Simulation summary

AsIn2Sb (space group P3m1, no. 156), -3% [0001] uniaxial strain by GGA-PBE => cell length a 4.542 angstrom, c-axis length 7.200 angstrom, crystallographic density Dx 5.503 g/cm^3, average nearest-neighbor distance 2.705 angstrom, minimum first-shell distance around As 2.647 angstrom, first-shell As bond distance (max.) 2.726 angstrom
BaSrTi2O6 (BST50) (space group P4/mmm, no. 123), +0.5% [001] uniaxial strain by GGA-PBEsol => cell length a 3.932 angstrom, c-axis length 7.908 angstrom, crystallographic density Dx 5.660 g/cm^3, average nearest-neighbor distance 2.121 angstrom, minimum first-shell distance around Sr 2.741 angstrom, first-shell Sr bond distance (max.) 2.780 angstrom
CrMoS2Se2 (space group P3m1, no. 156), (0001) in-plane biaxial strain of -1.2% by rev-vdW-DF2 => cell length a 3.145 angstrom, c-axis length 12.76 angstrom, crystallographic density Dx 5.620 g/cm^3, average nearest-neighbor distance 2.390 angstrom, minimum first-shell distance around Mo 2.396 angstrom, first-shell Mo bond distance (max.) 2.519 angstrom
Li7TaO6 (space group R3), -0.5% uniaxial strain along [0001] by LDA => cell length a 5.453 angstrom, c-axis length 14.34 angstrom, crystallographic density Dx 4.392 g/cm^3, average nearest-neighbor distance 1.886 angstrom, minimum first-shell distance around O 1.827 angstrom, first-shell O bond distance (max.) 2.048 angstrom
Ni2Te3O8 (space group C2/c) by PBE+U => cell length a 12.59 angstrom, unit cell dimension b 5.295 angstrom, c-axis length 11.62 angstrom, β (conventional cell) 98.50 degrees [experimental value: a = 12.407, b = 5.207, c = 11.509 Å (single crystal, single-crystal X-ray diffraction, on the paper's own axes)]
Ta2TiVC4 (space group P2/m), -1% biaxial strain in the (010) plane by GGA-PBEsol => cell length a 5.237 angstrom, unit cell dimension b 3.093 angstrom, c-axis length 5.279 angstrom, crystallographic density Dx 10.49 g/cm^3, average nearest-neighbor distance 2.135 angstrom, minimum first-shell distance around Ta 2.169 angstrom
BiSbSe3, sheet by GGA-PBEsol => cell length a 4.049 angstrom, average nearest-neighbor distance 2.844 angstrom, separation of the outermost nuclei along the surface normal 6.917 angstrom
Mo2SeTe3 (space group P3m1) by rVV10 => cell length a 3.537 angstrom, c-axis length 13.95 angstrom, crystallographic density Dx 7.184 g/cm^3, average nearest-neighbor distance 2.704 angstrom, minimum first-shell distance around Se 2.602 angstrom, first-shell Se bond distance (max.) 2.602 angstrom
alpha2-GaTi3, +0.75% [11-20] uniaxial strain by r²SCAN => cell length a 5.678 angstrom, c-axis length 4.613 angstrom, crystallographic density Dx 5.470 g/cm^3, average nearest-neighbor distance 2.781 angstrom, minimum first-shell distance around Ti 2.773 angstrom, first-shell Ti bond distance (max.) 2.954 angstrom [experimental value: unstrained GaTi3 (D0_19 (Ni3Sn type), P63/mmc): a = 5.76 Å]
Ga3Al2P3As2 (space group Imm2) by GGA-PBEsol => cell length a 3.917 angstrom, unit cell dimension b 3.918 angstrom, c-axis length 27.64 angstrom, crystallographic density Dx 3.961 g/cm^3, average nearest-neighbor distance 2.385 angstrom
B2 TiRu (space group Pm-3m), at 6 GPa by GGA-PBEsol => cell length a 3.020 angstrom, crystallographic density Dx 8.980 g/cm^3, average nearest-neighbor distance 2.615 angstrom, minimum first-shell distance around Ru 2.615 angstrom, first-shell Ru bond distance (max.) 2.615 angstrom, volumetric change -2.413 % [experimental value: TiRu (B2, Pm-3m) at ambient pressure: a = 3.067 Å]
AgB2NaSe4 (space group I422, no. 97) by GGA-PBEsol => cell length a 7.207 angstrom, c-axis length 5.584 angstrom, crystallographic density Dx 5.364 g/cm^3, average nearest-neighbor distance 2.256 angstrom
B6Co20Ta3 (space group Fm-3m, no. 225) by GGA-PBE => cell length a 10.54 angstrom
Cl3CsCu2 (space group Cmcm, no. 63) by r²SCAN => cell length a 9.814 angstrom, unit cell dimension b 12.23 angstrom, c-axis length 5.262 angstrom, crystallographic density Dx 3.852 g/cm^3, average nearest-neighbor distance 2.509 angstrom [experimental value: a = 9.49, b = 11.88, c = 5.61 Å (diffraction, on the paper's own axes)]
BaMnSb2 (space group I4/mmm, no. 139), -1.5% [110] uniaxial strain by GGA-PBE => cell length a 4.439 angstrom, c-axis length 24.77 angstrom, crystallographic density Dx 5.933 g/cm^3, average nearest-neighbor distance 3.040 angstrom, minimum first-shell distance around Mn 2.732 angstrom, first-shell Mn bond distance (max.) 2.732 angstrom [experimental value: unstrained BaMnSb2 (I4/mmm): a = 4.53, c = 24.34 Å (diffraction)]
CSiSn2 (space group P3m1, no. 156), +1.2% [0001] uniaxial strain by GGA-PBE => cell length a 3.901 angstrom, c-axis length 6.679 angstrom, crystallographic density Dx 5.236 g/cm^3, average nearest-neighbor distance 2.335 angstrom, minimum first-shell distance around Si 2.522 angstrom, first-shell Si bond distance (max.) 2.654 angstrom
CGeSn2 (space group Pmm2, no. 25), 4.5 GPa by GGA-PBEsol => cell length a 3.192 angstrom, unit cell dimension b 4.267 angstrom, c-axis length 5.872 angstrom, crystallographic density Dx 6.686 g/cm^3, average nearest-neighbor distance 2.199 angstrom, minimum first-shell distance around C 1.959 angstrom
InTe (space group P63/mmc), +0.75% uniaxial strain along [11-20] by PBE+D3(BJ) => cell length a 4.316 angstrom, c-axis length 17.55 angstrom, crystallographic density Dx 5.660 g/cm^3, average nearest-neighbor distance 2.825 angstrom, minimum first-shell distance around Te 2.860 angstrom, first-shell Te bond distance (max.) 2.863 angstrom [experimental value: unstrained InTe (I4/mcm): density 6.29 g/cm³ (298 K)]
NbO4V (space group Pmmm, no. 47), (001) in-plane biaxial strain of +1% by GGA-PBE => cell length a 3.006 angstrom, unit cell dimension b 6.757 angstrom, c-axis length 6.698 angstrom, crystallographic density Dx 5.074 g/cm^3, average nearest-neighbor distance 2.001 angstrom, minimum first-shell distance around O 1.989 angstrom
Cs2F6MnTl (space group Fm-3m, no. 225) by GGA-PBEsol => cell length a 9.122 angstrom, crystallographic density Dx 5.592 g/cm^3, average nearest-neighbor distance 2.276 angstrom
CdSb4Sn2Zn (space group I-4, no. 82) by GGA-PBE => cell length a 6.504 angstrom, c-axis length 13.01 angstrom, crystallographic density Dx 5.444 g/cm^3, average nearest-neighbor distance 2.755 angstrom, minimum first-shell distance around Cd 2.837 angstrom, first-shell Cd bond distance (max.) 2.837 angstrom
Au4Pd (space group C2/m, no. 12), (010) in-plane biaxial strain of +1.5% by GGA-PBEsol => cell length a 9.573 angstrom, unit cell dimension b 2.838 angstrom, c-axis length 7.058 angstrom, crystallographic density Dx 17.94 g/cm^3, average nearest-neighbor distance 2.830 angstrom, minimum first-shell distance around Pd 2.829 angstrom
ZrSiO4 (zirconium orthosilicate) (space group P63mc, no. 186), (0001) in-plane biaxial strain of +2% by GGA-PBEsol => cell length a 5.946 angstrom, c-axis length 9.250 angstrom, crystallographic density Dx 2.150 g/cm^3, average nearest-neighbor distance 1.682 angstrom, minimum first-shell distance around Si 1.631 angstrom, first-shell Si bond distance (max.) 1.634 angstrom [experimental value: unstrained ZrSiO4 (zircon, I41/amd): density 4.7 g/cm³ (298 K)]
C2Ge3Si4Sn (space group Cm, no. 8), (001) in-plane biaxial strain of +2% by r²SCAN => cell length a 12.46 angstrom, unit cell dimension b 3.733 angstrom, c-axis length 9.005 angstrom, crystallographic density Dx 4.356 g/cm^3, average nearest-neighbor distance 2.099 angstrom, minimum first-shell distance around Si 1.904 angstrom